Calculated properties

Calculations on a neutral Hf-on-Te antisite defect (site 4 of 4) in ordered Hf0.75Ti0.25SeTe (P3m1, #156) (supercell size: 36 atoms, reference: pure elements) with PET-OMat-S (machine-learned potential) (remark: doubtful: it includes the strain energy of another functional's geometry) yield a defect formation energy of 2.94 eV.
Calculations on Al substituting for As (site 2 of 2) in Y8GeAs4S3 (R-3m) (1 in 8) with r2SCAN yield a cell length a of 8.135 Å, a cell length c of 19.88 Å, a doped-site bond distance d_avg, averaged over the 6 nearest neighbours of 2.911 Å and a per-atom volume change ΔV/V_0 of 0.711 %.
With MACE-MPA-0 (machine-learned potential), we obtain for Ni2CoFe2Mn(110) surface (P4/mmm, #123) (d_slab = 6.9 Å) a specific surface energy of 2.34 J m-2.
Calculations on YHfCoAs2 (P63mc) with PET-OMat-S+D3(BJ) (machine-learned potential) yield an average volume per atom of 18.2 Å³ per atom.
In experiments on undoped Na2GeSe3 (P21/c), the band gap is 2.6 eV (absorption edge in optical transmission). Calculations on a S atom occupying a Se lattice site (site 2 of 3) in Na2GeSe3 (P21/c, #14) (1 out of 12) with HISS yield a calculated largest energy gap near the Fermi level of 3.239 eV and a calculated gap between the highest occupied and lowest unoccupied levels of 3.239 eV.
In experiments on K2SiF6 (Fm-3m), the formation enthalpy is -2956 kJ/mol (298 K). Calculations on cubic potassium hexafluorosilicate (Fm-3m, #225) with LDA yield a formation energy of -3.38 eV atom⁻¹.
Calculations on an Er atom occupying a Ru lattice site in B2 RuTi (1 out of 16) with PBEsol yield a cell length a of 3.068 Å, a doped-site bond distance d_avg, averaged over the 8 nearest neighbours of 2.749 Å and a per-atom volume change ΔV/V_0 of 2.161 %.
Calculations on a neutral Mn-on-Y antisite defect in Mn2YB2 (I4/mmm, #139) (calculated in a cell of 25 atoms) with PBEsol yield a mean density of states in a window of roughly ±0.4 eV centred on E_F of 0.722 states/eV per atom, a spin polarization ratio near the Fermi energy of 32.83 %, a net magnetic moment of the simulation cell (spin only) of 12.4 μ_B and a max. atomic spin moment m_s of 3.662 μ_B.
Calculations on the (11-20) surface of BaGa (P63/mmc) (16.8 Å film) with HSEsol (remark: doubtful) yield a mean density of states in a window of roughly ±0.2 eV centred on E_F of 0.969 states/eV per atom.
With HSE06, we obtain for In2AlSb3 (Imm2) an average volume per atom of 33.0 Å³ per atom.
With HISS, we obtain for Ga2CuMg6 (P-62m, #189) a mean density of states in a window of roughly ±0.4 eV centred on E_F of 0.298 states/eV per atom.
With r2SCAN, we obtain for CoS2Cl2(001) surface (C2/m, #12) (d_slab = 7.0 Å) (remark: doubtful: a missing or small moment may come from starting with too little spin, or none) a specific surface energy of 0.43 J m-2.
Calculations on a neutral Bi vacancy (site 1 of 2) in Ni2InBi (P-6m2) (36-atom cell) with r2SCAN yield an average displacement of first-nearest-neighbor atoms away from the defect site of -0.015 Å and a largest host-atom relaxation distance of 0.255 Å.
With r²SCAN+rVV10, we obtain for ordered CdS0.4Se0.6(100) surface (C2, #5) (d_slab = 9.5 Å) a specific surface energy of 0.85 J m-2.
Calculations on a Ni atom occupying an In lattice site (6-fold site) in In3Pd2 (P-3m1, #164) (1 out of 18) with r2SCAN yield a per-atom volume change ΔV/V_0 of -1.413 %.
Calculations on ZnAgTe2(110) surface (I-42d, #122) (d_slab = 4.4 Å) with r2SCAN yield a mean density of states in a window of roughly ±0.2 eV centred on E_F of 1.055 states/eV per atom.
With r2SCAN, we obtain for a Si atom occupying a Ga lattice site (site 3 of 3) in Ga3B2P5 (R3m, #160) (1 out of 9) a cell length a of 3.587 Å, a cell length c of 44.58 Å, a doped-site bond distance d_avg, averaged over the 4 nearest neighbours of 2.236 Å and a per-atom volume change ΔV/V_0 of -1.043 %.
With MACE-MPA-0 (machine-learned potential), we obtain for KInSe (Cmcm) (remark: without LO-TO splitting) a maximum zone-center phonon frequency (no LO-TO splitting) of 174 cm-1.
With HSE06, we obtain for the (100) surface of Ba2CuO3 (Immm) (3.8 Å film) (remark: doubtful) a mean density of states in a window of roughly ±0.2 eV centred on E_F of 0.183 states/eV per atom.
Calculations on CoRuNb (P63/mmc, #194) with PBEsol yield a mean density of states in a window of roughly ±0.2 eV centred on E_F of 0.736 states/eV per atom, a Hill-averaged shear modulus G_H of 109.9 GPa, a VRH Young's modulus of 290.3 GPa, a C11 of 460.5 GPa, a C12 of 193.9 GPa and a C13 of 163.9 GPa.
Calculations on Cu3Au-type Ir3Sc with r2SCAN yield an average volume per atom of 15.1 Å³ per atom.
Calculations on SnAl5Sr5 (P-6m2, #187) with PBEsol (remark: doubtful) yield a mean density of states in a window of roughly ±0.4 eV centred on E_F of 0.415 states/eV per atom.
With r²SCAN+rVV10, we obtain for Ga2IrSc(110) surface (Cmcm, #63) (d_slab = 3.8 Å) (remark: doubtful) a mean density of states in a window of roughly ±0.2 eV centred on E_F of 0.487 states/eV per atom.
Calculations on Ag4SrGe2(100) surface (Cmmm, #65) (d_slab = 8.8 Å) with HSE06 yield a calculated bandgap energy of 0.00 eV.
With MS1, we obtain for a vanadium atom occupying a Ti lattice site in RuTi2Sr3O9 (Cmmm, #65) (1 out of 4) (remark: doubtful: it includes the strain energy of another functional's geometry) a substitution energy E_sub of 1.92 eV.
With HSE06, we obtain for MoCaBa2O6(010) surface (C2/m, #12) (d_slab = 8.8 Å) a CBM depth below vacuum of 2.87 eV.
With r2SCAN, we obtain for a W atom occupying a Mo lattice site (8-fold site) in a sheet of MoSTe (1 out of 12) a cell length a of 3.371 Å, a cell length b of 5.801 Å, a thickness t measured between outermost atomic centres of 3.673 Å, a doped-site bond distance d_avg, averaged over the 2 nearest neighbours of 2.391 Å and a per-atom area change ΔA/A_0 of 0.046 %.
Calculations on a Zn atom occupying an Ag lattice site in AgCoRu6 (P4/mmm, #123) (1 out of 4) with HSE06 yield a substitution energy E_sub of -1.49 eV.
Calculations on NiIrScY (F-43m, #216) with r²SCAN+rVV10 yield a mean density of states in a window of roughly ±0.4 eV centred on E_F of 0.531 states/eV per atom.
Calculations on an atomically thin sheet of gold difluoride (Cmce, #64) (2L) with rVV10 (remark: doubtful: the k-mesh, or the interpolation on it, may be too coarse) yield a mean density of states in a window of roughly ±0.2 eV centred on E_F of 0.468 states/eV per atom.
Calculations on a Sn atom occupying a Sc lattice site in ScSCl (Pmmn, #59) (1 out of 8) with HSE06+D3(BJ) yield a calculated largest energy gap near the Fermi level of 1.165 eV, a calculated gap between the highest occupied and lowest unoccupied levels of 0.465 eV, a net magnetic moment of the simulation cell (spin only) of 1 μ_B and a max. atomic spin moment m_s of 0.303 μ_B.
Calculations on a neutral Br vacancy in TlI-type thallium bromide (calculated in a cell of 24 atoms) with r²SCAN+rVV10 yield a net magnetic moment of the simulation cell (spin only) of 0.996 μ_B and a max. atomic spin moment m_s of 0.090 μ_B.